Computed values

[PBE] NbO₅Ta (space group No. 6), uniaxially strained by -2.25% along [100]: longest center-to-vertex distance in the O coordination polyhedron = 2.225 Å, average strain perpendicular to the loading direction = 0.707 %
[PBE] AsCoPZr₂ (space group No. 194): atomic volume = 16.8 A^3/atom
[revPBE+SOC] Mo₃N₄Nb (space group No. 12): density of states within about 0.2 eV of the Fermi energy = 0.482 states/eV per atom
[PBE0@PBE] ordered Sn₀.₅Ge₀.₅N (space group No. 46), biaxially strained by -2.25% in the (001) plane, cell otherwise fixed: calculated direct gap E_g,dir = 2.555 eV
[PET-OMat-S+D3(BJ) (machine-learned potential)] Ga8TeSe7 (space group P3m1), +0.5% uniaxial strain along [11-20]: strain energy per atom = 0.140 meV atom⁻¹, σ_uniaxial (tensile > 0) = 0.377 GPa
[r2SCAN] ordered CoSn₀.₅Si₀.₅ (space group No. 44), biaxially strained by -3% in the (100) plane, cell otherwise fixed: density of states within about 0.4 eV of the Fermi energy = 0.493 states/eV per atom
[MACE-MPA-0 (machine-learned potential)] manganese telluride (MnTe) (space group No. 63), uniaxially strained by -2% along [010] (remark: doubtful: it relaxed to a cell whose proportions differ from the given one's by over 8%): atomic volume = 23.8 A^3/atom [expt.: unstrained MnTe (P63/mmc): volume = 25.25 Å³/atom (diffraction)]
[r2SCAN] ordered Na₀.₅Li₀.₅TaS₃ (space group No. 65): density of states within about 0.2 eV of the Fermi energy = 0.153 states/eV per atom
[rev-vdW-DF2] AlB₅N₃P₃ (space group No. 187): ΔE_f = -0.03 eV atom⁻¹
[PBE] ordered Sn₀.₂₅Ge₀.₇₅Cl₂ (space group No. 187): calculated direct gap E_g,dir = 2.279 eV
[TASK] ottemannite tin sesquisulfide, [010], [001] shear strain component = +1.5%: calculated energy band gap = 1.01 eV [expt.: unstrained Sn2S3 (Pnma): band gap = 1.14 eV (powder, optical measurement)]
[PBEsol] Mg2PdZn (space group P4/mmm), -2% uniaxial strain along [110] (remark: doubtful): avg. Fermi velocity v_F = 9.113 10⁵ m/s, strain energy per atom = 2.751 meV atom⁻¹
[MACE-MPA-0 (machine-learned potential)] CHfN₅W₅ (space group No. 156): lowest Γ-point phonon frequency excluding acoustic modes (imaginary reported as negative) = 54.54 cm-1
[PBE] rock-salt nickel(II) oxide, (110) biaxial strain, ε = +1.6% (remark: not the ground state): net magnetic moment μ = 0.91 μ_B/atom
[PBE+D3(BJ)] Al2TeSe (space group R3m): ΔE_f = -0.44 eV atom⁻¹
[MACE-MPA-0 (machine-learned potential)] Ag₅CuSn₂ (space group No. 25), biaxially strained by +3% in the (001) plane, cell otherwise fixed: strain energy per atom = 13.57 meV atom⁻¹, direction-averaged in-plane stress σ_ip (positive for tension) = 3.571 GPa